Calculated properties

* Ni1 Sc1 Sr1 (No. 63): r²SCAN B_0 33 GPa
* MgZn26S27 (F-43m): r2SCANh heat of formation -1.05 eV/atom
* NaInCl4 (Pbcn): r2SCAN+rVV10 magnetization M 0.00 μB per atom
* BaMg2 (P63/mmc): r²SCAN density ρ 3.04 g cm⁻³, E_hull (compound itself excluded from the hull) -25 meV/atom, energy of cohesion 1.91 eV/atom, electronic DOS g(E_F) 0.82 per eV per atom
* Bi2 Li1 Pd5 (No. 51): r²SCAN heat of formation -0.33 eV/atom
* Ag2 Cd1 Ge1 Se1 Te3 (No. 8): HSE06 calculated smallest direct gap 0.63 eV
* Ba1 O12 Ru6 (No. 85): r²SCAN magnetization M 0.00 μB per atom
* La1 Pt1 Zr1 (No. 129): r²SCAN heat of formation -0.91 eV/atom
* tetragonal strontium magnesium tungstate(110): learned potential, on a structure that it relaxed and DFT didn't MLIP adsorption energy of OH at the MLIP-relaxed geometry, without DFT relaxation 1.06 eV
* S1 Sc2 Si1 (No. 141): r²SCAN shear modulus μ 58 GPa, Young modulus 143 GPa
* Ca3 Se4 Sn1(0001) (No. 166): r2SCAN+rVV10 ionization potential 5.20 eV
* simonite (TlHgAs3S6): r2SCAN+rVV10 average volume per atom 24.9 Å3/atom; vs experiment: volume = 24.63 Å³/atom (diffraction)
* Pt2 Ru3 Ta3 (No. 47): r²SCAN shear modulus μ 124 GPa, Young modulus 324 GPa
* Er2 O4 Sr1 (No. 62): r²SCAN shear modulus μ 74 GPa, Young modulus 188 GPa
* VMo5 (Cmmm): r²SCAN B_0 262 GPa
* B19 MoIr (No. 51): r²SCAN spin polarization of the current (negative for minority spin) 0.00 %, smallest principal plasma frequency 6.56 eV, largest principal plasma frequency 7.34 eV, resistivity × mean free path (ρλ) 7.0 10⁻¹⁶ Ω m², best-axis ρλ product 5.9 10⁻¹⁶ Ω m², resistivity–mean free path product along the least favorable axis 8.2 10⁻¹⁶ Ω m²
* Ca4 O1 Sn2 (No. 141), neutral Vac_Ca, μ_Ca at the Ca-rich limit: r2SCAN+rVV10 E_f 1.62 eV
* 3R-tantalum(IV) selenide (No. 160): r2SCAN+rVV10 density ρ 8.40 g cm⁻³, E_hull (compound itself excluded from the hull) -73 meV/atom; vs experiment: density = 8.6 g/cm³ (3R)
* CuHgInTe3 (I-42d): derived from HSE06, and from the study of doping limits (r2SCAN+rVV10, against HSE06's band edges) energy difference between the n-type and p-type doping limits 0.45 eV
* gold(III) oxide chloride (AuOCl) (No. 148): r2SCAN+rVV10 density ρ 7.24 g cm⁻³, E_hull (compound itself excluded from the hull) -23 meV/atom, energy of cohesion 2.98 eV/atom
* ordered Ba0.5Ca0.5O2 (No. 2): evGW0 from r2SCAN E_g^dir (evGW₀) 6.15 eV
* Sc2OsZn (Fm-3m), (311) surface: r2SCAN+rVV10 work function 3.62 eV
* Ga4 La2 Sc3 (No. 14): r2SCAN+rVV10 magnetization M 0.00 μB per atom
* Ge5 Ni6 Y3 (No. 71): r²SCAN magnetization M 0.00 μB per atom
* Ag1 Cu1 Ge1 Hg1 Te4(110) (No. 82): RPBE DFT-RPBE adsorption energy E_ads of H 0.51 eV
* O1 Zr2(11-22) (No. 149): r²SCAN ΔE_ads of undissociated H2 at the r²SCAN level -0.47 eV
* MnP-type vanadium monoarsenide(011) (No. 62): r²SCAN work function 4.75 eV
* calcium hafnium oxide (CaHfO3) (No. 140), (211) facet: r²SCAN (remark: perhaps lowered by a distortion) specific surface energy 1.38 J m-2
* Ru2 Sn1 U2(211) (No. 127): r²SCAN specific surface energy 1.22 J m-2
* Zr2AlC MAX phase(10-11) (No. 194): r²SCAN specific surface energy 1.91 J m-2
* Fe2Co2Al (I4/mmm): r²SCAN (remark: the magnetic order is undecided) magnetization M 1.55 μB per atom
* yttrium hexacyanocobaltate(III) (YCo(CN)6) (No. 194), Zn_i: LDA binding energy E_b of one inserted Zn atom -1.51 eV, single-Zn insertion potential -0.75 V, ΔV on adding one Zn atom -0.6 Å^3, change in total cell magnetisation on addition of one zinc atom 0.00 μ_B